DFT results

Q: What does SevenNet-0 (machine-learned potential) give for Ir2PtNiGe4 [Pm] (remark: without LO-TO splitting)?
A: The highest Γ-point phonon frequency is 218 cm⁻¹.

Q: What does DFT-r2SCAN give for ordered In0.75Ga0.25N [P3m1, no. 156] (remark: without LO-TO splitting)?
A: The highest Γ-point phonon frequency is 670 cm⁻¹.

Task: estimate the PET-OMat-S (machine-learned potential) result for ordered IrNiGe0.5Si1.5 [Pm, no. 6] (remark: without LO-TO splitting).
Answer: highest Γ-point phonon frequency 407 cm⁻¹

Task: estimate the MACE-MPA-0 (machine-learned potential) result for stannite-type Cu2HgSiTe4 (biaxial ε∥ = -2.4%, (001) plane) (remark: without LO-TO splitting).
Answer: highest Γ-point phonon frequency 328 cm⁻¹

Task: estimate the SevenNet-0 (machine-learned potential) result for BiGa [F-43m, no. 216] (at the lattice parameters of GaSb) (remark: without LO-TO splitting).
Answer: highest Γ-point phonon frequency 177 cm⁻¹

Task: estimate the DFT-PBE result for In3PSb2 [I-4m2] (+1.5% biaxial strain in the (001) plane, other dimensions held) (remark: without LO-TO splitting).
Answer: highest Γ-point phonon frequency 250 cm⁻¹

Q: What does PET-MAD-S 1.6 (machine-learned potential) give for As2Ga3P [P3m1, no. 156] (biaxial ε∥ = +1%, (0001) plane) (remark: without LO-TO splitting)?
A: The highest Γ-point phonon frequency is 346 cm⁻¹.

Task: estimate the DFT (LDA) result for ordered Si0.5Ge0.5 [P63/mmc, no. 194] (remark: without LO-TO splitting).
Answer: highest Γ-point phonon frequency 265 cm⁻¹
Experimentally, Si0.5Ge0.5 (diamond-type random alloy, Fd-3m) has a highest zone-centre phonon of 490 cm⁻¹ (film, 300 K, Raman scattering).

Task: estimate the PET-OMAD-S (machine-learned potential) result for MoN4TiZr2 [I-4m2, no. 119] (remark: without LO-TO splitting).
Answer: highest Γ-point phonon frequency 584 cm⁻¹

Task: estimate the SevenNet-l3i5 (machine-learned potential) result for TiCu [R-3m] (remark: without LO-TO splitting).
Answer: highest Γ-point phonon frequency 172 cm⁻¹

Task: estimate the PET-OMat-S (machine-learned potential) result for MgCdNF [P3m1] (+3% biaxial strain in the (0001) plane) (remark: without LO-TO splitting).
Answer: highest Γ-point phonon frequency 529 cm⁻¹

Q: What does DFT-PBEsol give for Ni2P2Y [I4/mmm, no. 139] (remark: without LO-TO splitting)?
A: The highest Γ-point phonon frequency is 405 cm⁻¹.

Task: estimate the DFT-PBEsol result for hexagonal ILiO3 (+3% uniaxial strain parallel to [0001]) (remark: without LO-TO splitting).
Answer: highest Γ-point phonon frequency 778 cm⁻¹
Experimentally, unstrained ILiO3 (P63) has a highest zone-centre phonon of 848 cm⁻¹ (single crystal, E1 polar mode, Raman).

Q: What does DFT-PBEsol give for ordered Sn0.25Si0.75C [P3m1, no. 156] (biaxial ε∥ = -3%, (0001) plane) (remark: without LO-TO splitting)?
A: The highest Γ-point phonon frequency is 929 cm⁻¹.

Task: estimate the SevenNet-l3i5 (machine-learned potential) result for NbPS4 [I-4, no. 82] (biaxial ε∥ = +1%, (001) plane) (remark: without LO-TO splitting).
Answer: highest Γ-point phonon frequency 389 cm⁻¹

Q: What does EAM (force field) give for hcp Ru [P63/mmc, no. 194] (biaxial ε∥ = +2%, (0001) plane) (remark: without LO-TO splitting)?
A: The highest Γ-point phonon frequency is 340 cm⁻¹.

Task: estimate the DFT-r2SCAN result for Cu2InO4Sc [P-3m1, no. 164] (remark: without LO-TO splitting).
Answer: highest Γ-point phonon frequency 737 cm⁻¹

Task: estimate the DFT-PBEsol result for ordered In0.25Ga0.75P [P-4m2, no. 115] (remark: without LO-TO splitting).
Answer: highest Γ-point phonon frequency 368 cm⁻¹

Q: What does Tersoff (force field) give for C2Si [P-3m1, no. 164] (biaxial ε∥ = +0.5%, (0001) plane) (remark: without LO-TO splitting)?
A: The highest Γ-point phonon frequency is 2454 cm⁻¹.

Task: estimate the optB88-vdW result for zinc blende AsGa [F-43m, no. 216] (+6.75% [110]/[001] shear strain) (remark: without LO-TO splitting).
Answer: highest Γ-point phonon frequency 264 cm⁻¹
In the lab, unstrained AsGa (F-43m) shows a highest zone-centre phonon of 267.5 cm⁻¹ (zone-centre TO phonon).

Task: estimate the PET-OMat-S (machine-learned potential) result for AgINiP [R3m, no. 160] (remark: without LO-TO splitting).
Answer: highest Γ-point phonon frequency 349 cm⁻¹

Q: What does DFT-PBE give for FISr [P63/mmc, no. 194] (remark: without LO-TO splitting)?
A: The highest Γ-point phonon frequency is 240 cm⁻¹.

Q: What does SevenNet-l3i5 (machine-learned potential) give for O4TaY [Cmmm, no. 65] (remark: without LO-TO splitting)?
A: The highest Γ-point phonon frequency is 778 cm⁻¹.
When O4TaY (C2/c) is measured, the highest zone-centre phonon is 825 cm⁻¹ (powder, Raman at room temperature).

Q: What does DFT-PBEsol give for AlLuMgO4 [I4mm, no. 107] (remark: without LO-TO splitting)?
A: The highest Γ-point phonon frequency is 913 cm⁻¹.